{"formula": "B2 RuTi", "sg": "Pm-3m", "experiment": "volume = 14.42 Å³/atom (diffraction)", "xc": "optB88-vdW", "volume [Å³/atom]": 15}
{"formula": "3C-SiC", "sg": "F-43m", "case": "at 9 GPa", "experiment": "SiC (F-43m) at ambient pressure: volume = 10.35 Å³/atom (diffraction)", "xc": "Tersoff (force field)", "volume [Å³/atom]": 10}